Computed values

Ga2Al5P4Bi3 (space group R3m, no. 160) by PET-OMat-S (machine-learned potential) → volume 26 Å3/atom
Bi2Te2S (space group C2/m) by optB86b-vdW → volume 32 Å3/atom [measured: Bi2Te2S (R-3m): volume = 32.29 Å³/atom (diffraction)]
alpha-Ti by PBEsol → volume 17 Å3/atom [measured: volume = 17.66 Å³/atom (diffraction)]
cadmium tin selenide (Cd4SnSe5) (space group I4/mmm, no. 139) by PBEsol → volume 23 Å3/atom
copper gallium aluminum sulfide (Cu2GaAlS4) (space group I-4, no. 82) by HSE06 → volume 19 Å3/atom
Bi2Sb4O8Se (space group P-1) by r2SCAN → volume 19 Å3/atom
Pt2Al intermetallic (space group I4/mmm, no. 139) by HSE06 → volume 15 Å3/atom
Zr2TaSi6 (space group C222) by PBEsol → volume 16 Å3/atom
CsK2Br3 (space group Immm) by SevenNet-l3i5 (machine-learned potential) → volume 42 Å3/atom
titanium palladium germanide (TiPdGe) (space group P-62m, no. 189), under biaxial strain of +2.4% in the (0001) plane by SevenNet-0 (machine-learned potential) → volume 16 Å3/atom [measured: unstrained TiPdGe (P-62m): volume = 15.52 Å³/atom (293 K, diffraction)]
Ti2AgAl3 intermetallic (space group Cmmm, no. 65), under biaxial strain of +0.75% in the (010) plane by PBEsol → volume 16 Å3/atom
ZnSnBi2 intermetallic (space group I-42d, no. 122) by HSE06 → volume 35 Å3/atom
cesium rhenium oxide (Cs3ReO4) (space group I-42m, no. 121) by r2SCAN → volume 24 Å3/atom
barium lanthanum telluride (BaLaTe2) (space group P4/mmm, no. 123) by LAK → volume 40 Å3/atom
rock-salt HfN (space group Fm-3m), -1% biaxial strain in the (111) plane by PBEsol → volume 11 Å3/atom [measured: unstrained HfN (Fm-3m): volume = 11.53 Å³/atom (diffraction)]
AgMnInSe3 (space group P1) by HSE06 → volume 27 Å3/atom
MgPt6Sn intermetallic (space group P4/mmm, no. 123) by OFR2 → volume 16 Å3/atom
silver magnesium iodide (Ag2MgI4) (space group P-42m, no. 111) by GFN1-xTB (tight binding) → volume 37 Å3/atom
CuBS2 (space group I-42d), +2% biaxial strain in the (110) plane by r2SCAN → volume 14 Å3/atom
δ-AuSn (space group P63/mmc, no. 194), uniaxial strain ε = +0.5% along [11-20] by SOGGA (remark: doubtful: the k-mesh, or the interpolation on it, may be too coarse) → volume 22 Å3/atom [measured: unstrained AuSn (P63/mmc): volume = 22.35 Å³/atom (diffraction)]
CuBC4N4 (space group P-43m, no. 215), uniaxial strain ε = -4.5% along [001] by BLYP → volume 16 Å3/atom
Cu2TeI2Br4 (space group P-1, no. 2) by rVV10 → volume 31 Å3/atom
cubic perovskite BaMoO3 (space group Pm-3m), -3% uniaxial strain along [111] by PET-OMAD-S (machine-learned potential) → volume 13 Å3/atom
tin sulfide (Sn2S3) (space group C2/m, no. 12) by rVV10 → volume 24 Å3/atom [measured: Sn2S3 (Pnma): volume = 23.34 Å³/atom (diffraction)]
half-Heusler LiAlSi by MS2 → volume 17 Å3/atom [measured: volume = 17.38 Å³/atom (diffraction)]
La2GeMoO8 (space group I-4) by r2SCAN+D3(BJ) → volume 14 Å3/atom
potassium mercury tin selenide (K2HgSnSe4) (space group I-42m, no. 121), under biaxial strain of -1.5% in the (001) plane by r2SCAN → volume 28 Å3/atom [measured: unstrained K2HgSnSe4 (I-42m): volume = 28.27 Å³/atom (diffraction)]
calcium titanium oxide (CaTiO3) (space group R-3, no. 148) by rigid-ion Morse (force field) → volume 12 Å3/atom [measured: CaTiO3 (Pnma): volume = 11.17 Å³/atom (298 K, diffraction)]
3R-NbSe2 (space group R3m, no. 160) by r2SCAN+D3(BJ) → volume 22 Å3/atom [measured: volume = 21.62 Å³/atom (diffraction)]
calcium tin telluride (CaSn2Te3) (space group P-3m1, no. 164) by MS0 → volume 32 Å3/atom
NbRu5Al4 intermetallic (space group P4/mmm, no. 123) by HSE06 → volume 14 Å3/atom
Pd2CuSn4 intermetallic (space group R-3m, no. 166) by PET-OMAD-S (machine-learned potential) → volume 20 Å3/atom